1. In2Ga2AlSb5 (I-4m2): PBEsol shear modulus (Hill average) 25.37 GPa, Young's modulus (Hill average) 64.65 GPa, elastic constant C11 85.80 GPa, elastic constant C12 21.32 GPa, elastic constant C13 36.11 GPa, elastic constant C33 71.09 GPa
2. Ca2MgSe3 (P-3m1), lattice parameters set to Ca2MgS3 values: PBEsol theoretical band gap 1.63 eV
3. chalcopyrite zinc silicon nitride: PET-MAD-S 1.6 (machine-learned potential) volume 10.2 Å³/atom
4. Hf4Ni4AlGaSb2 (I-4): SevenNet-l3i5 (machine-learned potential) formation energy -0.64 eV/atom
5. CaCo2SiSb (Fmm2): PBEsol volume 16.7 Å³/atom
6. AlB4N4P (R3m), +3.6% shear strain between [11-20] and [1-100]: PBEsol density of states within about 0.2 eV of the Fermi level 0.049 states/eV per atom, energy relative to the unstrained cell 5.225 meV/atom, shear stress 6.129 GPa
7. Ti2MnRu (Fm-3m): PBEsol formation energy -0.52 eV/atom
8. Ti2Se (P63/mmc): PBEsol volume 16.9 Å³/atom [measured: Ti2Se (Pnnm): volume 16.46 Å³/atom (diffraction)]
9. CsMg4PAs2 (P4/mmm), 3 GPa: HISS theoretical band gap 1.96 eV
10. ordered Sn0.25Si0.75 (Cm): r2SCAN formation energy 0.11 eV/atom
11. GeSnS3Se (Pm): evGW@r²SCAN theoretical smallest direct gap 1.725 eV
12. CoNi3In4 (Im-3m): HSE12 density of states within about 0.2 eV of the Fermi level 0.197 states/eV per atom, spin polarisation near the Fermi level 8.00 %, largest spin moment on one atom 1.898 μB
13. VPd7 (I4/mmm), +1% axial strain in the [110] direction: PET-OMAD-S (machine-learned potential) lowest optical phonon at the zone centre (negative if imaginary) 107.6 cm⁻¹
14. YGeTe (P4/nmm): PBEsol (remark: without LO-TO splitting) highest zone-center phonon 181 cm-1
15. La2YMg (Pmmm): HSE06 (remark: doubtful: it includes the strain energy of another functional's geometry) formation energy -0.03 eV/atom
16. V2Pt (Fmmm): r²SCAN+SOC lowest optical phonon at the zone centre (negative if imaginary) 120.7 cm⁻¹